We ran HSE on Mg3Zn3SnO8 in C2/m and found that its formation energy is -2.0 eV/atom.
We ran PET-OMAD-S (machine-learned potential) on hafnon (HfSiO4) (at 5 GPa) and found that its mean lattice thermal conductivity at 300 K is 21.70 W/(m K), its lattice thermal conductivity across the c axis at 300 K is 20.63 W/(m K), its lattice thermal conductivity along the c axis at 300 K is 23.83 W/(m K) and its mean lattice thermal conductivity at 300 K with a single isotope of each element is 21.86 W/(m K). As measured, HfSiO4 (I41/amd) at ambient pressure has a thermal conductivity of 11 W/(m K) (polycrystal, 295 K) and a thermal conductivity of 13.3 W/(m K) (polycrystal, 97.6% dense, 303 K, laser flash and hot disk).
We ran r²SCAN on hexagonal AuRh3 intermetallic in #187 and found that its density is 14.23 g/cm³, its mean distance to the nearest neighbour is 2.673 Å, its lattice constant a is 2.746 Å, its lattice constant c is 9.036 Å and its mean distance from the Au site to its 12 nearest neighbours is 2.810 Å.
When tetragonal HfCrAg intermetallic in #129 (on the lattice of HfNbAg) is calculated with HSE, the calculated band gap is 0.0 eV.